DFT results

Task: estimate the r2SCAN+rVV10 result for EuInBS3 (C2/m).
Answer: average volume per atom 24.0 Å³ per atom

Task: estimate the r2SCAN result for La2CuTiO6 (P-1).
Answer: average volume per atom 12.4 Å³ per atom

Task: estimate the r2SCAN+rVV10 result for SiF4 (silicon(IV) fluoride) (P42/nmc).
Answer: average volume per atom 13.1 Å³ per atom
When SiF4 (I-43m) is measured, the volume is 15.83 Å³/atom (diffraction).

Task: estimate the PBE result for Ge2SiO6 (I-42d).
Answer: average volume per atom 16.2 Å³ per atom

Q: What does r2SCAN give for ZrTiB4 (Cmmm)?
A: The average volume per atom is 9.8 Å³ per atom.

Q: What does r2SCAN+U give for LiCr2F6 (P1)?
A: The average volume per atom is 11.8 Å³ per atom.

Task: estimate the r2SCAN result for NaVF3 (R3c).
Answer: average volume per atom 12.5 Å³ per atom

Q: What does r2SCAN+U give for Li2CrVO4 (P2/m)?
A: The average volume per atom is 8.8 Å³ per atom.